The (11-20) surface of TaAl in P-6m2 (4.4 Å film) was studied in WC, where its workfunction equals 4.07 eV.
Within DFT (r2SCAN), the (010) surface of MgCdZn2O4 in Amm2 (11.8 Å film) is found to have a workfunction of 5.42 eV.
Within DFT (LDA), a two-dimensional crystal of MoSeTe in R3m (5 monolayers) (remark: doubtful) is found to have a workfunction of 5.55 eV.
Within DFT-PBE, the (100) face of Al2CoNi in Pmma (8.1 Å thick film) is found to have a workfunction of 4.81 eV.
The (100) face of PdP2 (palladium diphosphide) in C2/c (8.8 Å thick film) was studied in DFT-PBE, where its workfunction equals 5.11 eV.
Within DFT (r2SCAN), the (010) face of C2CoY in Amm2 (4.5 Å thick film) is found to have a workfunction of 3.95 eV.
Within DFT (r2SCAN), the (110) face of Mo3N4Ta3 in P4mm (8.6 Å thick film) is found to have a workfunction of 3.47 eV.
The (001) surface of CdO in Fm-3m (4.7 Å film) was studied in DFT (LDA) (remark: doubtful), where its workfunction equals 5.26 eV.
The (001) face of Mo2Ti in Fmmm (13.1 Å thick film) was studied in DFT-PBEsol, where its workfunction equals 4.87 eV.
A (110) slab of Ga2NbSc (thickness ≈ 8 Å) was studied in optB88-vdW, where its workfunction equals 3.95 eV.
Within DFT (r2SCAN), the (110) surface of Mo in Im-3m (15.5 Å film) is found to have a workfunction of 4.57 eV. In the lab, the (110) surface of Mo (Im-3m) shows a work function of 4.95 eV ((110) face).
Within DFT (LDA), the (010) surface of Pt2AuAg in C2/m (5.6 Å film) is found to have a workfunction of 5.28 eV.
The (11-20) face of Co2Pd in P-3m1 (6.6 Å thick film) was studied in DFT (LDA), where its workfunction equals 4.56 eV.
Within DFT (r2SCAN), the (11-20) face of C2GePb3 in P3m1 (6.0 Å thick film) is found to have a workfunction of 3.67 eV.
The (010) face of Ag3H4LiPd2 in Amm2 (6.9 Å thick film) was studied in DFT-PBE, where its workfunction equals 4.52 eV.
The (10-10) face of Fe2P-type GePt2 (11.9 Å thick film) was studied in PW91, where its workfunction equals 5.09 eV.
Within DFT (LDA), the (100) surface of SrAl4 in I4/mmm (13.2 Å film) is found to have a workfunction of 3.79 eV. Experiment gives SrAl4 (body-centred tetragonal, I4/mmm) a work function of 3.05 eV (film, (001) face, UPS secondary electron cutoff).
The (100) surface of C54 TiSi2 in Fddd (6.0 Å film) was studied in DFT-PBE, where its workfunction equals 3.96 eV. As measured, TiSi2 (Fddd) has a work function of 3.95 eV.
Within DFT-PBEsol, the (11-20) face of AlCNbTi in P-6m2 (4.6 Å thick film) is found to have a workfunction of 3.77 eV.
Within DFT-PBEsol, the (100) surface of CaCo2P2 in I4/mmm (3.8 Å film) is found to have a workfunction of 4.04 eV.
Within DFT-PBEsol, the (100) face of PSnSr in P4/nmm (8.6 Å thick film) is found to have a workfunction of 3.37 eV.
The (110) face of B1 zirconium(III) nitride (9.6 Å thick film) was studied in DFT-PBEsol, where its workfunction equals 2.79 eV. Experimentally, ZrN (Fm-3m) has a work function of 3.9 eV.
Within rev-vdW-DF2, the (110) face of NiO (nickelous oxide) in Fm-3m (7.2 Å thick film) (remark: doubtful) is found to have a workfunction of 5.16 eV. In the lab, NiO (NaCl type, Fm-3m) shows a work function of 5.55 eV.
The (10-10) face of silver subfluoride (Ag2F) (12.7 Å thick film) was studied in DFT-PBEsol, where its workfunction equals 5.20 eV.
The (010) face of O4TiV in Cmmm (13.0 Å thick film) was studied in DFT-PBEsol, where its workfunction equals 5.31 eV.
The (11-20) surface of NiAs-type CrSb in P63/mmc (3.9 Å film) was studied in DFT-PBEsol, where its workfunction equals 5.07 eV.
A (110) film of BP (about 8 Å thick, with Sb for the outermost P) was studied in PBE+D3, where its workfunction equals 4.17 eV.
The (001) face of C3NbTa2 in I4/mmm (6.7 Å thick film) was studied in DFT-PBE, where its workfunction equals 3.60 eV.
Within PBE+rVV10L, the (001) surface of Pt in Fm-3m (7.9 Å film) is found to have a workfunction of 5.73 eV. Measurements on Pt (Fm-3m) find a work function of 5.36 eV (average value).
Within DFT (LDA), a (001) slab of Al2Cu3 (~10 Å slab cut parallel to {103} of the tetragonal parent structure, with In occupying the outermost Al sites) is found to have a workfunction of 4.33 eV.
A two-dimensional crystal of Se3TeTiZr in Pm (layer count 1) was studied in DFT (LDA) (remark: doubtful), where its workfunction equals 5.24 eV.
A (100) film of TiNbO4 (about 10 Å thick ({110} on the underlying tetragonal axes), with Se for the outermost O) was studied in DFT (r2SCAN) (remark: doubtful), where its workfunction equals 5.17 eV.